Computed values

r2SCAN+D3(BJ) run on rock-salt silver chloride, pressure: 1 GPa finished: mean atomic volume = 20.5 Å³/atom [lab value: AgCl (Fm-3m) at ambient pressure: volume 21.33 Å³/atom (diffraction)]
PET-OMat-S+D3(BJ) (machine-learned potential) run on cubic Y2O3 [Ia-3] finished: mean atomic volume = 14.8 Å³/atom [lab value: volume 15.07 Å³/atom (298 K, diffraction)]
EAM (force field) run on CuAl₂ (copper dialuminide) [Cmcm] finished: mean atomic volume = 15.3 Å³/atom [lab value: CuAl2 (I4/mcm): volume 14.96 Å³/atom (diffraction)]
MACE-MPA-0 (machine-learned potential) run on Zr4Pt3NiGe4 [R3m] finished: mean atomic volume = 19.2 Å³/atom
DFT (PBE) run on Pb₄TeSe₃ [Pm3̄m] finished: mean atomic volume = 31.9 Å³/atom
MACE-MPA-0 (machine-learned potential) run on WMoIrPt [Pmm2], -1% uniaxial deformation along [001] finished: mean atomic volume = 15.0 Å³/atom
SevenNet-0 (machine-learned potential) run on In3Al3As2Sb4 [Cm], +2.25% uniaxial strain along [001] finished: mean atomic volume = 30.8 Å³/atom
rigid-ion Morse (force field) run on ZrGeO₄ (zirconium germanate) [Cmmm] finished: mean atomic volume = 11.1 Å³/atom [lab value: ZrGeO4 (I41/a): volume 10.41 Å³/atom (diffraction)]
DFT-LDA run on InN (indium nitride), -0.75% uniaxial deformation along [11̄00] finished: mean atomic volume = 15.2 Å³/atom [lab value: unstrained InN (P63mc): volume 15.39 Å³/atom (diffraction)]
DFT (PBE) run on V₄CoP [P4/mcc] finished: mean atomic volume = 12.7 Å³/atom
DFT (PBEsol) run on B2 NiMn finished: mean atomic volume = 11.8 Å³/atom [lab value: volume 13.23 Å³/atom (diffraction)]
DFT (PBE) run on ZnZr₂NiIn [Cmmm] finished: mean atomic volume = 18.3 Å³/atom
DFT-LDA run on MgNb₃ [Pm3̄n], (001) plane strained biaxially by +2% finished: mean atomic volume = 17.8 Å³/atom
r2SCAN meta-GGA run on Ge2SSe3 [C2] finished: mean atomic volume = 27.2 Å³/atom
PBE+D3(BJ) run on TiPtSe₄ [P2/m], pressure: 4 GPa finished: mean atomic volume = 19.3 Å³/atom
r2SCAN meta-GGA run on Na2S [P63/mmc] finished: mean atomic volume = 19.9 Å³/atom [lab value: Na2S (Fm-3m): volume 23.39 Å³/atom (diffraction)]
DFT (PBE) run on half-Heusler TiPtGe [F4̄3m] finished: mean atomic volume = 17.9 Å³/atom
r2SCAN meta-GGA run on HfTi₄C₂N₃ [R3m], (0001) plane strained biaxially by -1% finished: mean atomic volume = 10.1 Å³/atom
DFT (PBEsol) run on Y3TaO7 [C2221], +3% biaxial strain in the (001) plane finished: mean atomic volume = 13.6 Å³/atom [lab value: unstrained Y3TaO7 (C2221): volume 13.17 Å³/atom (diffraction)]
DFT (PBE) run on GaBP₂ [R3m], (0001) plane strained biaxially by -2% finished: mean atomic volume = 15.6 Å³/atom
rev-vdW-DF2 run on Sc2Ge2S5 [P-3m1] finished: mean atomic volume = 20.7 Å³/atom
PET-OMat-S (machine-learned potential) run on Ti₃Ru₂Al₃ [Pmm2], -0.8% uniaxial deformation along [100] finished: mean atomic volume = 15.1 Å³/atom
PET-OMAD-S (machine-learned potential) run on MgCd₂ZnO₄ [Cm], pressure: 20 GPa finished: mean atomic volume = 10.1 Å³/atom
PET-OMat-S (machine-learned potential) run on Li₇BiO₆ [R3] finished: mean atomic volume = 10.2 Å³/atom
revPBE+D3(BJ) run on InSb (indium antimonide) [Pmmn], (100) plane strained biaxially by -0.5% finished: mean atomic volume = 27.2 Å³/atom [lab value: unstrained InSb (F-43m): volume 33.85 Å³/atom (diffraction)]
vdW-DF-C09 run on ZrCoH₃ (zirconium cobalt hydride) [Cmcm], nonmagnetic calculation finished: mean atomic volume = 7.7 Å³/atom
rev-vdW-DF2 run on SbFeO3 [P4mm] finished: mean atomic volume = 12.8 Å³/atom
r2SCAN+D3(BJ)-ATM run on LaYAl2O6 [P4/mmm] finished: mean atomic volume = 10.4 Å³/atom
CHGNet 0.3.0 (machine-learned potential) run on Ta₄MoWCo₂ [P4/mmm], (110) plane strained biaxially by +2.25% finished: mean atomic volume = 16.1 Å³/atom
MACE-MPA-0 (machine-learned potential) run on SnSiO₄ [C2] finished: mean atomic volume = 18.6 Å³/atom
PET-OMat-S+D3(BJ) (machine-learned potential) run on VAl₃O₆ [R3] finished: mean atomic volume = 9.1 Å³/atom
PBE+D3 run on chalcopyrite MgSiAs2 [I-42d] finished: mean atomic volume = 23.7 Å³/atom